Calculated properties

crystal, space group, system, theory, remark, result, lab value
CaMg2Se3, Immm, -, HSE06+BSE, -, index of refraction n at a wavelength of 589 nm accounting for electron-hole attraction 2.750, -
ordered Mg0.5Hg0.5Se0.75Te0.25, R3m, +1% (11-20) biaxial strain, HSE06 hybrid DFT, -, computed Eg (direct) 0.756 eV; strain energy 1.375 meV/atom; avg. in-plane stress (+ = tension) 0.747 GPa, -
Na2SnF6 (sodium hexafluorostannate(IV)), P-31m, -, r2SCAN meta-GGA, -, lowest zone-center optical phonon frequency (negative if imaginary) 72.66 1/cm; ε∞ (isotropic average) 1.957; static refractive index n(0) averaged over directions 1.399; ne − no 0.002, -
Zr3Nb2MoN6, P3m1, -, MACE-MPA-0 (machine-learned potential), without LO-TO splitting, highest phonon wavenumber at q = 0 (without LO–TO splitting) 595 1/cm, -
ordered Mg0.75Zn0.25Se, Amm2, -, r2SCAN meta-GGA, -, conduction-band effective mass 0.21 m0, -
ordered Ta0.75Nb0.25W1.5Mo0.5, Immm, -, MS-PBEl, -, volume 16.3 Å^3/atom, -
InGaO3 II, -, -, HSE06 hybrid DFT, -, computed energy band gap 3.24 eV, "InGaO3 (β-Ga2O3 type, C2/m): band gap 3.3 eV (approximate)"
SrZn2Cl6, C2/m, -, DFT (PBEsol), -, volume 28.0 Å^3/atom, -
TiW2N3, Cm, -, HSE06 hybrid DFT, -, computed energy band gap 0.00 eV, -
TiO2 (titanium(IV) oxide), Pna21, uniaxial strain ∥ [010]: -1%, r2SCAN meta-GGA, -, strain energy 0.274 meV/atom; tension-positive uniaxial stress -0.358 GPa, -
Al2Se5, C2/m, -, HSE06+D3(BJ), -, lowest zone-center optical phonon frequency (negative if imaginary) -97.91 1/cm, -
Ti3Ag2Ga, P4/mmm, -, r2SCAN meta-GGA, -, E_f -0.12 eV atom⁻¹, -
Cd2LaZn3, P6/mmm, -, PET-OMat-S (machine-learned potential), -, volume 21.2 Å^3/atom, -
alpha-sodium azide, -, -, DFT-LDA, -, E_f -0.44 eV atom⁻¹, NaN3 (R-3m): formation enthalpy 21.7 kJ/mol (298.15 K)
ordered TaW0.5Mo0.5As2, Amm2, cell parameters taken from Ta2WMoP4, rev-vdW-DF2, -, computed energy band gap 0.00 eV, -
LaMo2Si2C, P4/mmm, -, HSE06 hybrid DFT, -, N(E) within ~0.2 eV of EF 0.295 states/eV per atom, -
ScCu3AuSn, R3m, -, DFT (PBEsol), -, volume 15.6 Å^3/atom, -
gamma-Ge3N4, Fd-3m, -, r2SCAN meta-GGA, -, cell length a 8.215 angstrom; crystal density 6.563 g/cm^3; average nearest-neighbor distance ⟨dNN⟩ 1.921 angstrom, "a = 8.213 Å (γ, spinel), density 6.57 g/cm³ (γ, spinel)"
Ca4N2Se, Cmcm, -, r2SCAN meta-GGA, -, E_f -1.32 eV atom⁻¹, -
ordered Zn0.5Cd0.5Ge0.5Si0.5As2, I-4, -, DFT-LDA, -, volume 22.6 Å^3/atom, -
ordered Mg0.5Cd0.5Se0.25Te0.75, Fmm2, -, r2SCAN meta-GGA, -, "speed of sound (shear waves, polycrystal) 1.763 km s⁻¹; θD from the mean sound velocity 184.7 K", -
Cs2AgCl, P4/mmm, -, DFT (PBEsol), -, volume 36.8 Å^3/atom, -
PdCu, C2/m, cell parameters taken from PdAu, DFT (PBEsol), -, N(E) within ~0.2 eV of EF 0.707 states/eV per atom; mean Fermi velocity ⟨vF⟩ 3.561 10⁵ m/s, -
CoNi3Ga4Ge4, I-42m, uniaxial strain ∥ [110]: -3.6%, PET-OMat-S (machine-learned potential), -, lowest zone-center optical phonon frequency (negative if imaginary) 77.57 1/cm, -
α-cristobalite germanium oxide, P41212, -, PBEsol0, -, computed Eg (direct) 6.128 eV, "GeO2 (rutile, P42/mnm): band gap 4.68 eV"
PbV2O6 (lead(II) metavanadate), P-31m, -, DFT (PBEsol), doubtful: the gap is so narrow that the bands may be inverted, harmonic mean of the directional hole effective masses 0.606 m0, -
Mg2Zn3Te5, I-4m2, "+1.5% uniaxial strain along [110], other dimensions held", DFT (PBEsol), -, computed energy band gap 1.40 eV, -
chalcopyrite AGS, I-42d, uniaxial strain ∥ [110]: -1.2%, DFT (PBEsol), without LO-TO splitting, highest phonon wavenumber at q = 0 (without LO–TO splitting) 354 1/cm, unstrained AgGaS2 (I-42d): highest zone-centre phonon 368 cm⁻¹ (a transverse E mode)
Cd4PbS3Te2, R3m, -, r2SCAN meta-GGA, -, crystal density 5.377 g/cm^3; average nearest-neighbor distance ⟨dNN⟩ 2.665 angstrom; cell length a 4.404 angstrom; lattice parameter c 55.61 angstrom; average of the 4 shortest interatomic distances from the Pb site 2.850 angstrom, -
CdSiN2, I-42d, -, r2SCAN meta-GGA, -, lowest zone-center optical phonon frequency (negative if imaginary) 126.5 1/cm, -
KZnP, P63/mmc, -, DFT-LDA, -, computed Eg (direct) 1.023 eV, -
Pt4Ni, I4/m, -, HSE06 hybrid DFT, doubtful: a reported test of magnetic order or of stability may not show what is said of it, maximum zone-centre vibrational frequency of the computational cell 199.6 1/cm, -